Calculated properties

With r2SCAN meta-GGA, we obtain for CuNi [Pm-3m, No. 221] a volume of 10.9 Å3/atom.
With DFT (PBEsol), we obtain for ordered MnGe2Se0.5Te2.5 [C2/m, No. 12] (remark: not the ground state) a ΔHf of -0.06 eV/atom.
Calculations on Bi2Se3 [P31c, No. 159] (+1% biaxial strain in the (10-10) plane) with r²SCAN+rVV10 yield an electron band mass of 0.26 m_0. Experiment gives unstrained Bi2Se3 (R-3m) an electron mass of 0.155 m_e.
With M06-HF, we obtain for C27H20OSe2 [P-1, No. 2] a computed electronic band gap of 7.10 eV.
With optB88-vdW, we obtain for ordered Mg0.25Hg0.25Zn0.375Cd0.125S [Pm, No. 6] a computed electronic band gap of 0.84 eV.
Calculations on Pd5MnSb [P4/mmm, No. 123] with DFT-LDA yield a magnetic moment per atom of 0.62 μB per atom.
With PET-OMat-S (machine-learned potential), we obtain for AuPd2Ta [I4/mmm, No. 139] (on the lattice of TaPd2Cu) a bulk modulus of 291 GPa.
Calculations on CClF3 [Cmc21, No. 36] (at 1 GPa) with r²SCAN+D3(BJ) yield a computed smallest direct gap of 7.186 eV.
With r2SCAN meta-GGA, we obtain for Al6RhAgW4 [P-3m1, No. 164] a ΔHf of -0.16 eV/atom.
Calculations on B11 AuTi (-3% biaxial strain in the (110) plane) with r2SCAN meta-GGA yield a strain perpendicular to the (110) plane of 1.982 %.
With DFT (PBEsol), we obtain for Nb3HfN2 [P4mm, No. 99] a bulk modulus of 220 GPa.
Calculations on Sc6Mg2O [Fm-3m, No. 225] (-4.5% biaxial strain in the (110) plane) with DFT (PBEsol) yield a volume of 19.0 Å3/atom.
Calculations on IrV3TiZr [R3m, No. 160] with PET-OMat-S (machine-learned potential) yield a volume of 15.8 Å3/atom.
With r2SCAN meta-GGA, we obtain for Mn4Cr3 [I4/mmm, No. 139] a volume of 10.8 Å3/atom.
With DFT (PBEsol), we obtain for NbAlMg2O6 [Fm-3m, No. 225] (remark: without LO-TO splitting) a highest optical phonon frequency at Γ of 946 1/cm.
Calculations on ε-Fe3N (spins parallel) with PBEsol+SOC yield a largest on-site spin moment of 1.932 μB and a largest orbital moment magnitude on any atom of 0.038 μB. Experiment gives Fe3N (P6322) an ordered moment of 2 μB (powder, for Fe, SQUID magnetometry).
Calculations on Li3CuI4 [Amm2] with vdW-DF3-opt1 yield an electron band mass of 0.27 m_0.
Calculations on Yb4Sb2O [I4/mmm, No. 139] with r2SCAN meta-GGA (remark: 4f levels left out) yield a hole effective mass (harmonic mean over directions) of 0.227 m_0 and a median photon energy of the optical transitions of 3.979 eV.
With SevenNet-l3i5 (machine-learned potential), we obtain for VNi2Si3 [Ibam] a volume of 13.5 Å3/atom.
With DFT-LDA, we obtain for SrBa2O3 [C2/m, No. 12] (C2/m order) a computed electronic band gap of 2.03 eV.
With DFT (PBEsol), we obtain for zinc blende MgSe a ρ of 3.279 g/cm³, an average nearest-neighbor distance ⟨dNN⟩ of 2.571 Å, a cell parameter a of 5.937 Å and an average nearest-neighbor distance at the 4-coordinate Mg site of 2.571 Å. In experiments on MgSe (rock salt, Fm-3m), the density is 4.2 g/cm³.
With HSE06 hybrid DFT, we obtain for Pt4Fe2MoCu [P4/mmm, No. 123] (+1.5% biaxial strain in the (001) plane, other dimensions held) a magnetic moment per atom of 0.95 μB per atom.
Calculations on CoRu [Pmma, No. 51] with BLYP yield a density of states within about 0.2 eV of the Fermi energy of 1.304 states/eV per atom, an average Fermi velocity of 2.949 10⁵ m/s, a spin polarization ratio near the Fermi energy of 12.17 % and a largest on-site spin moment of 0.688 μB.
Calculations on Ni3Au2AgGa2 [Amm2] with r2SCAN meta-GGA yield a ρ of 12.00 g/cm³, an average nearest-neighbor distance ⟨dNN⟩ of 2.602 Å, a cell parameter a of 4.231 Å, a b-axis length of 5.609 Å, a c of 9.533 Å and an average nearest-neighbor distance at the 12-coordinate Ga site of 2.700 Å.